Calculations on the point defect Nb_Mo (site 2 of 2) in MoY3O6 (#148) (1 in 4) with PBEsol (remark: doubtful) yield a theoretical largest eigenvalue gap in the neighborhood of the Fermi level of 0.358 eV.
With v2-sregTM, we obtain for SrLi2Na2P2 (#166) a theoretical largest eigenvalue gap in the neighborhood of the Fermi level of 1.241 eV and a theoretical energy gap between occupied and unoccupied states of 1.241 eV.
Calculations on a neutral K vacancy in Cs5KBi2 (P-6m2) (32-atom cell) with r2SCAN yield a theoretical largest eigenvalue gap in the neighborhood of the Fermi level of 0.272 eV and a theoretical energy gap between occupied and unoccupied states of 0.000 eV.
Experiment gives undoped GaLaO3 (Pnma) a band gap of 4.4 eV. With HSEsol, we obtain for the point defect W_La in rhombohedral GaLaO3 (#167) (1 in 6) a theoretical largest eigenvalue gap in the neighborhood of the Fermi level of 2.183 eV, a theoretical energy gap between occupied and unoccupied states of 2.068 eV, a total spin moment per cell of 3 μ_B and a largest atomic spin magnetic moment of 2.271 μ_B.
With r2SCAN+D4, we obtain for the point defect P_O (site 3 of 4) in LiHZnCO4 (#31) (1 in 16) a theoretical largest eigenvalue gap in the neighborhood of the Fermi level of 2.030 eV and a theoretical energy gap between occupied and unoccupied states of 1.001 eV.
Calculations on the point defect S_O (site 2 of 4) in SnTi3O8 (#3) (1 in 16) with r2SCAN+rVV10 yield a theoretical largest eigenvalue gap in the neighborhood of the Fermi level of 1.731 eV and a theoretical energy gap between occupied and unoccupied states of 1.731 eV.
With r2SCAN, we obtain for Zn4SnGeO8 (C2/m) a theoretical largest eigenvalue gap in the neighborhood of the Fermi level of 1.687 eV and a theoretical energy gap between occupied and unoccupied states of 1.687 eV.
Calculations on ordered Mg0.5Cd0.5S (#156) with DD-r2SCANH yield a theoretical largest eigenvalue gap in the neighborhood of the Fermi level of 3.707 eV and a theoretical energy gap between occupied and unoccupied states of 3.707 eV.
With evGW0@PBEsol, we obtain for Al substituting for In (site 4 of 4) in CdIn4P4S (R3m) (1 in 16) a theoretical largest eigenvalue gap in the neighborhood of the Fermi level of 1.246 eV and a theoretical energy gap between occupied and unoccupied states of 1.246 eV.
Calculations on the neutral point defect S_Se (3-fold site) in a sheet of Sb6S4Se2Te3 (30-atom cell) with HSE06 yield a theoretical largest eigenvalue gap in the neighborhood of the Fermi level of 1.014 eV and a theoretical energy gap between occupied and unoccupied states of 1.014 eV.
Experimentally, BiMgBaF (P4/nmm) has a band gap of 0.9 eV (LaOAgS-type (1111) tetragonal, powder, diffuse reflectance). Calculations on BiMgBaF (#129) with r2SCAN yield a theoretical largest eigenvalue gap in the neighborhood of the Fermi level of 1.376 eV and a theoretical energy gap between occupied and unoccupied states of 1.376 eV.
With LDA, we obtain for Re substituting for Lu in fergusonite LuNbO4 (C2/c) (1 in 4) a theoretical largest eigenvalue gap in the neighborhood of the Fermi level of 2.185 eV and a theoretical energy gap between occupied and unoccupied states of 0.000 eV.
With LDA, we obtain for the neutral point defect V_P (site 1 of 6) in AlGa2In3P6 (#6) (24-atom cell) (remark: doubtful: the moment doesn't fit the electron count, so bands are partly filled on this k-mesh) a theoretical largest eigenvalue gap in the neighborhood of the Fermi level of 0.267 eV and a theoretical energy gap between occupied and unoccupied states of 0.000 eV.
With HSE06, we obtain for the point defect Bi_Be in orthorhombic BeSiN2 (1 in 8) a theoretical largest eigenvalue gap in the neighborhood of the Fermi level of 1.784 eV, a theoretical energy gap between occupied and unoccupied states of 0.891 eV, a total spin moment per cell of 1 μ_B and a largest atomic spin magnetic moment of 0.124 μ_B.
With RS-DDH, we obtain for a neutral Se vacancy (site 3 of 3) in Zn6SSe5 (Pmm2) (24-atom cell) a theoretical largest eigenvalue gap in the neighborhood of the Fermi level of 1.832 eV and a theoretical energy gap between occupied and unoccupied states of 1.832 eV.
Calculations on the point defect Na_Mg in In2MgPo4 (#82) (1 in 5) with AM05 yield a theoretical largest eigenvalue gap in the neighborhood of the Fermi level of 0.411 eV and a theoretical energy gap between occupied and unoccupied states of 0.000 eV.